strontium zincate in R-3m, rhombohedral, +2% (10-10) biaxial strain, out-of-plane dimension fixed
functional: rigid-ion Morse (force field)
remark: doubtful: it relaxed to a cell whose proportions differ from the given one's by over 8%
E(ε) − E(0): 7.548 meV per atom
avg. in-plane stress (+ = tension): 2.936 GPa

Pt3TcO6 in Cmmm, orthorhombic
functional: r²SCAN
density: 11.43 g/cm³
avg. NN distance rNN: 2.018 angstrom
cell parameter a: 6.744 angstrom
b: 9.798 angstrom
c-axis lattice parameter: 3.426 angstrom
mean Tc-site bond distance (CN = 8): 2.184 angstrom

Sc4InSeS2 in P2/m
functional: r²SCAN
elastic Debye temperature θD: 394.2 K

PtN2O2 in R-3m, rhombohedral, +2.4% axial strain in the [1-100] direction
functional: rev-vdW-DF2
lowest photon energy hν with α ≥ 10 μm⁻¹: 2.081 eV
reflectance R at λ = 589 nm: 30.02 %
589 nm refractive index: 3.329
Im(ñ) at 589 nm: 0.536
193 nm refractive index: 1.511
Im(ñ) at 193 nm: 0.842

Ni3TiGe2 in P6_3/mmc, hexagonal
functional: SevenNet-0 (machine-learned potential)
bulk modulus K: 163 GPa

SeBr3 in Cm, on the lattice of TeBr3
functional: PBEsol+D3
remark: doubtful
directional harmonic mean hole mass ⟨1/mh*⟩⁻¹: 3.079 m0

AlNa2BO4 in I-4, tetragonal
functional: SevenNet-l3i5 (machine-learned potential)
E_f: -2.38 eV atom⁻¹

ordered TiGe0.5Si0.5O4 in I-4, tetragonal
functional: MACE-MPA-0 (machine-learned potential)
average volume per atom: 9.4 Å³ per atom

Sr2TeSe2 in I4/mmm, tetragonal, pressurized to 3 GPa
functional: PET-MAD-S 1.6+D3(BJ) (machine-learned potential)
average volume per atom: 28.0 Å³ per atom

TaIrO4 in Pmn21
functional: LDA
remark: doubtful: it includes the strain energy of another functional's geometry
E_f: -2.10 eV atom⁻¹

Cu3BaO4 in Cmmm, orthorhombic, -0.75% axial strain in the [100] direction
functional: r²SCAN
remark: doubtful: the run may have ended in a false, metastable or unconverged electronic or spin state
mean density of states in a window of roughly ±0.2 eV centred on EF: 0.377 states/eV per atom
largest atomic spin magnetic moment: 0.000 Bohr magnetons
E(ε) − E(0): 41.87 meV per atom
σ (uniaxial, tension positive): -0.940 GPa

corundum-type diindium trioxide
functional: vdW-DF3-opt2
electron band mass: 0.14 m0
experimental value: In2O3 (Ia-3): electron mass = 0.3 m_e (crystalline)

RuAu6Al in P4/mmm
functional: MACE-MPA-0 (machine-learned potential)
remark: doubtful: it relaxed to a cell whose proportions differ from the given one's by over 8%
G_VRH: 22.14 GPa
Young's modulus (Voigt–Reuss–Hill average): 62.97 GPa
single-crystal elastic constant C11: 150.7 GPa
single-crystal elastic constant C12: 128.1 GPa
single-crystal elastic constant C13: 124.8 GPa
single-crystal elastic constant C33: 158.6 GPa

NiAu2Cr in I-4m2, tetragonal, -2.4% axial strain in the [110] direction
functional: MACE-MPA-0 (machine-learned potential)
E(ε) − E(0): 5.001 meV per atom
σ (uniaxial, tension positive): -4.539 GPa

GdO2 in C2/m, monoclinic
functional: PBEsol+U
average volume per atom: 13.3 Å³ per atom

Mn2Au5Sb in I4/mmm, tetragonal
functional: GGA-PBEsol
average volume per atom: 17.2 Å³ per atom

MoCrP2 in P-6m2, hexagonal, 6% unlike-species pairs, P-6m2 ordering
functional: r²SCAN
E_f: -0.52 eV atom⁻¹

IrMnZr in Imma, orthorhombic, +1.5% (001) biaxial strain, out-of-plane dimension fixed
functional: GGA-PBEsol
net spin moment: 0.00 Bohr magnetons per atom

A-type lanthanum sesquioxide
functional: GGA-PBEsol
calculated electronic band gap: 3.77 eV
experimental value: band gap = 6.0 eV

Cr3V3Sb2 in R32, rhombohedral, pressurized to 10 GPa
functional: rSCAN
mean density of states in a window of roughly ±0.2 eV centred on EF: 0.727 states/eV per atom

Nb in Im-3m, +5.4% shear strain between [110] and [001]
functional: SCAN
remark: doubtful: the k-mesh, or the interpolation on it, may be too coarse
E(ε) − E(0): 1.958 meV per atom
tangential stress: 0.639 GPa

Al3B3N4Sb2 in P3m1, trigonal
functional: r2SCAN+rVV10
E_f: -0.35 eV atom⁻¹

FeY2BiO6 in R3, rhombohedral
functional: LDA
remark: not the ground state
largest atomic spin magnetic moment: 3.853 Bohr magnetons

NaCl-type chromium monocarbide, (001) biaxial strain, ε = -1%
functional: GGA-PBEsol
lowest zone-centre optic mode frequency (negative when imaginary): 460.6 cm⁻¹

Ni2Ru2MoTaSi6 in Cm, monoclinic, +3% axial strain in the [001] direction
functional: LAK
mean density of states in a window of roughly ±0.4 eV centred on EF: 0.319 states/eV per atom

NiCo5 in Cmmm, orthorhombic, +1.6% axial strain in the [100] direction
functional: HSEsol
mean density of states in a window of roughly ±0.2 eV centred on EF: 0.330 states/eV per atom
spin polarization near the Fermi level: -42.30 %
largest atomic spin magnetic moment: 2.075 Bohr magnetons
E(ε) − E(0): 0.899 meV per atom
σ (uniaxial, tension positive): 1.806 GPa

Sr4TeSe3 in Imma
functional: GGA-PBEsol
E_f: -1.96 eV atom⁻¹

Ni4Mo in I4/m, tetragonal, +2% (110) biaxial strain, out-of-plane dimension fixed
functional: mBEEF
calculated electronic band gap: 0.00 eV
experimental value: unstrained Ni4Mo (I4/m): band gap = 0 eV (metallic, no gap)

AcLaTl2Te3Se in C2/m, -1% biaxial strain in the (001) plane
functional: PBE0
calculated lowest direct bandgap: 2.599 eV

In3Pu in P4/mmm, tetragonal
functional: WC
remark: not the ground state
net spin moment: 0.00 Bohr magnetons per atom

ordered HfSi0.5Ge0.5 in Fm-3m, cubic, pressurized to 12 GPa
functional: PBEsol+SOC
mean density of states in a window of roughly ±0.2 eV centred on EF: 1.039 states/eV per atom
avg. Fermi velocity vF: 3.489 10⁵ m/s

C2F6Hg2O6S2 in P-1, at 3 GPa
functional: HSE06+D3(BJ)
lowest zone-centre optic mode frequency (negative when imaginary): 40.07 cm⁻¹